Simulation summary

When MoO3 (space group Fdd2) is calculated with HSE06, the calculated band gap is 4.36 eV. As measured, MoO3 (orthorhombic alpha-MoO3, Pnma) has a band gap of 3.2 eV.